Simulation summary

When TiNb2Si2 (space group P4/mbm) is calculated with PET-OMat-S (machine-learned potential), the elastic constant C44 is 127.8 GPa, the Poisson's ratio (Hill average) is 0.236, the longitudinal speed of sound in a polycrystal is 7.265 km/s, the transverse speed of sound in a polycrystal is 4.271 km/s and the elastic Debye temperature is 562.1 K. We ran optB88-vdW on Zr$_2$SnSe$_6$ (space group P-31m, #162) and found that its elastic constant C44 is 10.13 GPa and its Poisson's ratio (Hill average) is 0.286. We ran MACE-MPA-0 (machine-learned potential) on SrLiSn (space group P-6m2, #187) and found that its elastic constant C44 is 16.75 GPa, its Poisson's ratio (Hill average) is 0.190, its longitudinal speed of sound in a polycrystal is 3.655 km/s, its transverse speed of sound in a polycrystal is 2.260 km/s and its elastic Debye temperature is 242.6 K. We ran MACE-MPA-0 (machine-learned potential) on GdZnSi (space group P-6m2, #187) and found that its elastic constant C44 is 59.97 GPa, its Poisson's ratio (Hill average) is 0.217, its longitudinal speed of sound in a polycrystal is 4.930 km/s, its transverse speed of sound in a polycrystal is 2.963 km/s and its elastic Debye temperature is 359.1 K. When Mn$_3$CoPd$_2$ (space group P4/mmm, #123) is calculated with PET-OMat-S (machine-learned potential), the elastic constant C44 is 88.34 GPa, the Poisson's ratio (Hill average) is 0.344, the longitudinal speed of sound in a polycrystal is 4.676 km/s, the transverse speed of sound in a polycrystal is 2.279 km/s and the elastic Debye temperature is 316.3 K. We ran PBEsol on YSc4AlN6 (space group P3m1) and found that its elastic constant C44 is 141.8 GPa, its Poisson's ratio (Hill average) is 0.218, its longitudinal speed of sound in a polycrystal is 9.230 km/s, its transverse speed of sound in a polycrystal is 5.543 km/s and its elastic Debye temperature is 816.3 K. When Mg3WAu12 (space group P4/mmm) is calculated with SevenNet-l3i5 (machine-learned potential), the elastic constant C44 is 12.69 GPa, the Poisson's ratio (Hill average) is 0.443, the longitudinal speed of sound in a polycrystal is 3.091 km/s, the transverse speed of sound in a polycrystal is 0.990 km/s and the elastic Debye temperature is 128.1 K. When Mn$_2$Co$_3$In (space group P-3m1, #164) is calculated with MACE-MPA-0 (machine-learned potential), the elastic constant C44 is 69.70 GPa, the Poisson's ratio (Hill average) is 0.287, the longitudinal speed of sound in a polycrystal is 5.482 km/s, the transverse speed of sound in a polycrystal is 2.998 km/s and the elastic Debye temperature is 423.1 K. When Cr2AlC (211 MAX phase, P63/mmc) is measured, the longitudinal speed of sound is 7550 m/s, or 7.55 km/s. When Cr2AlC (P63/mmc) is measured, the Poisson's ratio is 0.2, the transverse speed of sound is 4.45 km/s (polycrystal, ultrasonic speeds of sound) and the Debye temperature is 673 K (polycrystal, calorimetric, low-temperature heat capacity). When Cr2AlC (space group R3m) is calculated with MACE-MPA-0 (machine-learned potential), the elastic constant C44 is 97.26 GPa, the Poisson's ratio (Hill average) is 0.258, the longitudinal speed of sound in a polycrystal is 7.566 km/s, the transverse speed of sound in a polycrystal is 4.323 km/s and the elastic Debye temperature is 641.7 K. When Ba$_4$IrSe$_6$ (space group R-3c, #167) is calculated with MACE-MPA-0 (machine-learned potential), the elastic constant C44 is 8.62 GPa, the Poisson's ratio (Hill average) is 0.307, the longitudinal speed of sound in a polycrystal is 2.724 km/s, the transverse speed of sound in a polycrystal is 1.437 km/s and the elastic Debye temperature is 151.0 K. We ran HISS on Sr$_2$AuCuP$_2$ (space group P-6m2, #187) and found that its elastic constant C44 is 39.21 GPa, its Poisson's ratio (Hill average) is 0.227, its longitudinal speed of sound in a polycrystal is 4.633 km/s, its transverse speed of sound in a polycrystal is 2.754 km/s and its elastic Debye temperature is 324.2 K. We ran SevenNet-0 (machine-learned potential) on SrNiPdGe (space group P-6m2, #187) and found that its elastic constant C44 is 13.28 GPa, its Poisson's ratio (Hill average) is 0.337, its longitudinal speed of sound in a polycrystal is 3.819 km/s, its transverse speed of sound in a polycrystal is 1.892 km/s and its elastic Debye temperature is 229.8 K.